Computed values

GaAlP₂ (P3m1) by GFN1-xTB (tight binding) (remark: without LO-TO splitting) → top zone-centre optical mode 370 1/cm
cobaltous oxide (I-4m2), +1.2% shear deformation between [110] and [001] by PBE → magnetic moment 0.00 Bohr magnetons per atom
Sr2ZrHfO6 (P4/mmm), on the lattice of Sr2ZrTiO6 by r2SCAN → electron band mass 0.50 m₀
LaYAlGaO₆ (R3) by r2SCAN → calculated minimum direct band gap 5.348 eV
Sc₃BAlN₅ (Cm) by r2SCAN → V/N 10.5 Å^3/atom
trigonal Se (P3221) by PBE+D3(BJ) → V/N 24.4 Å^3/atom [measured: volume 27.10 Å³/atom (diffraction)]
CLYC (caesium lithium yttrium chloride) by PET-OMat-S (machine-learned potential) → V/N 29.9 Å^3/atom [measured: volume 28.82 Å³/atom (diffraction)]
CdSnO2 (P21/m) by PBE+D3(BJ) → hole effective mass mh* harmonically averaged over directions 0.892 m₀
In2GeSiO7 (Cm) by PBEsol → unit-cell parameter a 6.579 Å, unit-cell edge length b 8.747 Å, unit-cell edge length c 4.843 Å, ρ 5.388 g/cm3, nearest-neighbor distance averaged over all atoms 1.762 Å, β (conventional cell) 102.0 degrees
ZrTaNbN₃ (Imm2), +1% uniaxial deformation along [100], cell otherwise fixed by rev-vdW-DF2 → calculated energy gap 0.00 eV
MgZnSe2 (P-4m2), -0.5% biaxial strain in the (100) plane by PET-MAD-S 1.6 (machine-learned potential) (remark: without LO-TO splitting) → top zone-centre optical mode 310 1/cm
Na6Se5O (P3) by MACE-MPA-0 (machine-learned potential) (remark: doubtful) → lowest Γ-point phonon frequency excluding acoustic modes (imaginary reported as negative) 40.26 1/cm
CoNi2Si6 (P-3m1), -1.5% biaxial strain in the (0001) plane by PBEsol → V/N 12.5 Å^3/atom
BaPd₂PAs (P4/mmm) by TPSS (remark: doubtful) → electronic DOS in a window of about ±0.2 eV centered on the Fermi energy 0.407 states/eV per atom
SnGeS2Se2 (P2/m) by PBE+D3(BJ) → V/N 22.7 Å^3/atom
NaLaScNbO6 (C2/m), +3% uniaxial strain along [100], other dimensions held by PET-OMAD-S+D3(BJ) (machine-learned potential) → strain energy 8.215 meV per atom, tension-positive uniaxial stress 6.670 GPa
LuAlGa₂O₆ (Cm) by MACE-MPA-0 (machine-learned potential) (remark: doubtful) → bulk modulus B0 137 GPa
Pb₃Hf₃N₈ (Imm2) by LDA (remark: doubtful: it includes the strain energy of another functional's geometry) → enthalpy of formation -0.55 eV/atom
EuPdPtAs₂ (P4/nmm), under biaxial strain of -3% in the (001) plane by SevenNet-0 (machine-learned potential) → V/N 19.7 Å^3/atom
B2 titanium monoaluminide by PET-OMAD-S (machine-learned potential) → enthalpy of formation -0.31 eV/atom [measured: TiAl (P4/mmm): formation enthalpy -73 kJ/mol]
natisite-type Li₂TiGeO₅, pressure: 15 GPa by HSE06 → calculated minimum direct band gap 5.936 eV
In₃GaN₄ (P3m1), (0001) plane strained biaxially by +1.5%, remaining dimensions unchanged by GFN1-xTB (tight binding) → strain energy 3.973 meV per atom, direction-averaged in-plane stress σip (positive for tension) 2.542 GPa
ThRu₂Ge₂ (I4/mmm), uniaxial [110] strain of +1.6% by PBEsol → V/N 18.0 Å^3/atom
Nb3ZrO8 (Cmmm), +3.6% biaxial strain in the (010) plane, other dimensions held by PBEsol (remark: doubtful: the average over energy may be far from the value at the Fermi level itself, and can even change the other way) → electronic DOS in a window of about ±0.4 eV centered on the Fermi energy 0.850 states/eV per atom
InGaAl2N4 (I-4) by PBE0@PBE → calculated energy gap 3.74 eV
Pt2CoNi (I-4m2) by SCAN → magnetic moment 0.87 Bohr magnetons per atom
BAl₃N₄ (Pmm2) by PBE → V/N 9.4 Å^3/atom
ZrSnPtSe₆ (R3) by rev-vdW-DF2 → enthalpy of formation -0.62 eV/atom
HfZr₃O₈ (Pmmm), pressure: 3 GPa by WC → electron band mass 0.81 m₀
CdCl2 (R-3m) by rev-vdW-DF2 → bulk modulus B0 22 GPa
Sn₄N₄Cl₃Br, two-dimensional crystal by PBEsol → calculated minimum direct band gap 1.596 eV
GaAl₂P₂As (Cm), under biaxial strain of +1% in the (001) plane by RPBE → calculated energy gap 1.57 eV